Computed values

compound	symmetry	system	functional	remark	calculated bandgap energy [eV]	experiment
AlCuMg₂	-	(0001) surface slab, ca. 13 Å thick, in the ordered crystal's own setting, outermost Mg sites occupied by Zn	HISS	-	0.00	-
FeGe₂ (iron digermanide)	-	(100) surface slab, slab thickness of about 9 Å	HISS	-	0.00	-
NbP2	C2/m	(110) surface, 9.0 Å film	HSE03	-	0.00	-
(110)-oriented AuMgBa₂ surface	P4/mmm, #123	d_slab = 5.7 Å	r2SCAN	-	0.00	-
Ti₄ZrHf₃Ge₄	Amm2, #38	-	PBEsol	-	0.00	-
(112̄0)-oriented Ga₂Au₂ScY surface	P3̄m1, #164	d_slab = 6.6 Å	HSE06	-	0.00	-
NdZnAsO	P4/nmm	(101) surface, 3.6 Å film	HISS	-	2.40	bulk NdZnAsO (P4/nmm): band gap = 1.9 eV (optical)
(100)-oriented SnIn₂ZnSr surface	I4mm, #107	d_slab = 4.7 Å	HSE06	-	0.00	-
TlInF3	I4/mmm	(100) surface, 6.5 Å film	HSE06	-	2.94	-
PdRuAs	F4̄3m, #216	-	HSE06	-	0.00	-
(110)-oriented Rh₃Ir surface	Pmmm, #47	d_slab = 4.4 Å	HSE06	-	0.00	-
Hf3Ir2CuAl3	P-62m	(10-10) surface, 12.4 Å film	LDA	-	0.00	-
Na₂RbAsCl₆	R3̄, #148	-	HSE06	-	4.64	-
VTiO₄	-	(010) surface slab, film thickness ca. 8 Å, Miller indices {100} referred to the underlying tetragonal lattice	HSE06	-	1.39	-
LuHOS	P21/m	-	MS-PBEl	-	3.14	-
(101̄1)-oriented MoTa₄ surface	R3̄m, #166	d_slab = 11.5 Å	r2SCAN	-	0.00	-
TiW2NbO8	Cmmm	(010) surface, 10.3 Å film	HISS+SOC	-	0.00	-
Y4TeSSe4	Cm	-	GW (G0W0 from r²SCAN)	-	2.33	-
rocksalt cadmium(II) oxide	-	-	r2SCAN	doubtful: the gap is so narrow that the bands may be crossed or inverted	0.04	optical gap = 2.5 eV
(010)-oriented ZnHgBeTe₃ surface	Imm2, #44	d_slab = 4.3 Å	LDA	-	1.71	-
ScZnIn2	-	(001) film, about 7 Å thick ({0001} on the underlying hexagonal axes), with Hg for the outermost In	PBEsol	-	0.00	-
Ir4Rh5Ni	P4/mmm	(110) surface, 3.8 Å film	HSE06	-	0.00	-
(100)-oriented PtRb₂Te₂ surface	Immm, #71	d_slab = 4.0 Å	PBEsol	-	0.00	-
(110)-oriented InTa₃ surface	P4/mmm, #123	d_slab = 9.6 Å	SG4	-	0.00	-